Q: What does DFT-PBE give for the (11-20) surface of NbMoN2 (space group P63/mmc) (7.3 Å film)?
A: The near-Fermi-level density of states (DOS, window half-width ≈ 0.2 eV) is 0.650 states/eV per atom.

Task: estimate the r2SCAN+rVV10 result for a freestanding sheet of ZrMoS4 (space group Pmma) (1-layer).
Answer: CBM depth below vacuum 6.30 eV

Q: What does revPBE give for a neutral In-on-Sc antisite (site 3 of 3) in Sc6InN7 (space group Immm) (28-atom cell, from the pure elements) (remark: doubtful: it includes the strain energy of another functional's geometry)?
A: The E_f is 4.79 eV.

Q: What does DFT-r2SCAN give for MnAu2 (space group I4/mmm)?
A: The near-Fermi-level density of states (DOS, window half-width ≈ 0.4 eV) is 0.328 states/eV per atom, the degree of spin polarisation around EF is -9.53 % and the largest local spin magnetic moment μ_spin is 4.176 μB.
When it is measured, the ordered moment is 3.04 μB (tetragonal, for Mn, 290 K).

Task: estimate the PBE0@PBE result for CdZnSSe (space group P3m1).
Answer: theoretical lowest direct bandgap 2.934 eV
Measurements on Cd0.5Zn0.5S0.5Se0.5 (wurtzite, P63mc) find a band gap of 2.43 eV (film, 300 K, optical transmission).

Task: estimate the DFT (LDA) result for nickel(001) (space group Fm-3m) (3.5 Å thick layer).
Answer: electron work function 5.16 eV
Experiment gives it a work function of 5.22 eV ((001) face).

Q: What does PBE+D3 give for ilmenite magnesium metastannate(11-20) (10.5 Å thick layer)?
A: The CBM depth below vacuum is 5.41 eV.

Q: What does DFT-r2SCAN give for Lu3ScOs8 (space group P3m1)?
A: The ρ is 16.90 g/cc, the mean distance to the closest neighbouring atom is 2.725 Å, the lattice parameter along the a axis is 5.214 Å, the unit-cell parameter c is 8.729 Å, the mean separation ⟨d⟩ between lutetium and its 16 closest neighbors is 3.115 Å and the mean separation ⟨d⟩ between scandium and its 16 closest neighbors is 3.106 Å.

Q: What does SevenNet-0+D3(BJ) (machine-learned potential) give for a neutral S interstitial in MgCdZn2S4 (space group P3m1) (under +1.5% of biaxial strain in the (0001) plane, 32-atom cell, from the pure elements) (remark: doubtful)?
A: The E_f is 1.06 eV.

Q: What does r2SCAN+SOC give for TiTaSi4(010) (space group Amm2) (3.5 Å thick layer)?
A: The near-Fermi-level density of states (DOS, window half-width ≈ 0.2 eV) is 0.737 states/eV per atom.

Q: What does DFT-PBEsol give for L10 NiCu(110) (3.5 Å thick layer) (remark: doubtful)?
A: The near-Fermi-level density of states (DOS, window half-width ≈ 0.2 eV) is 1.832 states/eV per atom.

Q: What does DFT-PBEsol give for the (11-20) surface of PtSTe (space group P3m1) (5.8 Å film)?
A: The electron work function is 5.13 eV.

Task: estimate the DFT (LDA) result for a V_{S}^× center in WMoS2Te2 (space group P-6m2) (supercell of 24 atoms).
Answer: theoretical E_LUMO − E_HOMO 0.000 eV

Task: estimate the DFT (LDA) result for a sheet of PdTa2N3Br3 (space group Cm) (1 layer).
Answer: energy of cleavage 0.31 J m-2

Q: What does DFT (LDA) give for a Ga_{Te}^× center in Ga4TeSe2S (space group P3m1) (32-atom cell, chemical potentials of the pure elements) (remark: doubtful: it includes the strain energy of another functional's geometry)?
A: The E_f is 2.24 eV.

Task: estimate the DFT-PBEsol result for a Nb_{Ta} center (site 1 of 2) in LaYTa2O8 (space group P2) (on 1 of 4 sublattice sites).
Answer: substitutional energy 0.44 eV

Task: estimate the DFT-PBEsol result for Ba2S3(110) (space group I41md) (8.3 Å thick layer).
Answer: surface energy γ 0.44 J m-2

Task: estimate the DFT-PBE result for the (110) surface of CoAg2Cu (space group P4mm) (7.7 Å film) (remark: doubtful: it includes the strain energy of another functional's geometry).
Answer: surface energy γ 1.19 J m-2

Q: What does PBE+D3(BJ) give for a freestanding sheet of hafnium(IV) selenide (space group P63/mmc) (2 layers thick)?
A: The CBM depth below vacuum is 5.57 eV.

Q: What does HSE06@PBE give for InGa2Al3N6 (space group Cm)?
A: The theoretical widest DOS gap near the Fermi level EF is 3.193 eV and the theoretical E_LUMO − E_HOMO is 3.193 eV.

Q: What does PET-MAD-S 1.6 (machine-learned potential) give for a Cd_{In} center in InGaScSb3 (space group I4mm) (on 1 of 5 sublattice sites)?
A: The substitutional energy is 0.27 eV.

Task: estimate the rev-vdW-DF2 result for a freestanding sheet of ScGe2SbSe5 (space group P3m1) (1-layer) (remark: doubtful).
Answer: valence band maximum below the vacuum level 5.11 eV

Q: What does DFT-PBEsol give for GaBAsSb (space group R3m)?
A: The lattice parameter along the a axis is 3.840 Å, the unit-cell parameter c is 19.07 Å, the ρ is 5.670 g/cc, the mean distance to the closest neighbouring atom is 2.222 Å and the minimum distance between any two atoms is 2.078 Å.

Task: estimate the DFT-r2SCAN result for a Na_{Mg} center in Mg2OsH6 (space group Fm-3m) (on 1 of 16 sublattice sites).
Answer: theoretical widest DOS gap near the Fermi level EF 3.594 eV and theoretical E_LUMO − E_HOMO 0.000 eV